1. ZrTi2N3 (space group P-3m1): PET-OMat-S (machine-learned potential) mean atomic volume 10.5 Å³/atom
2. ordered Ga₀.₅Al₀.₅N (space group P3m1), (112̄0) face, 4.7 Å thick layer: LDA surface formation energy 2.43 J/m^2
3. ordered InGa₀.₅Al₀.₅O₃ (space group Cm), neutral aluminum antisite on the indium site (Al_In) (4-fold site), 30-site supercell: PBE average outward breathing displacement of the defect's nearest neighbours -0.249 Å, largest displacement of a host atom 0.369 Å
4. MoW₂GeSi₅ (space group Cm), (010) face, 9.2 Å thick layer: PBE theoretical energy band gap 0.00 eV
5. CuPt-ordered Ga₀.₅Al₀.₅As: LDA (remark: doubtful: it includes the strain energy of another functional's geometry) ΔE_f -0.38 eV/atom
6. Sn3SiC4 (space group P-43m), neutral Sn-on-Si antisite, 32-atom cell, from the pure elements: RPBE+D3 (remark: doubtful: it includes the strain energy of another functional's geometry) ΔE_f 2.32 eV
7. ordered HfS₀.₅SeTe₀.₅ (space group P3m1), neutral selenium antisite on the tellurium site (Se_Te), 24-atom supercell, elemental reference states: PBE+D3(BJ) ΔE_f -0.78 eV
8. coloradoite (mercuric telluride): PBE+D3(BJ) theoretical energy of the lowest unoccupied state relative to the highest occupied state 0.000 eV
9. Pt3Se4Te2 (space group C2/m), (010) surface, 5.8 Å film: r2SCAN+rVV10 electronic DOS in a window of about ±0.2 eV centered on the Fermi energy 0.594 states/eV per atom
10. W3MoS2Se6 (space group P3m1), neutral Se vacancy (site 3 of 6), 36-atom cell, from the pure elements: PBE (remark: doubtful: it includes the strain energy of another functional's geometry) ΔE_f 2.44 eV
11. VTiO₄ (space group P4̄2₁m), (100) face, 9.1 Å thick layer: WC max. atomic spin moment m_s 1.345 μ_B
12. rutile tungsten(IV) oxide (space group P4₂/mnm): PBE mean atomic volume 11.3 Å³/atom [expt.: WO2 (P21/c): volume = 11.09 Å³/atom (diffraction)]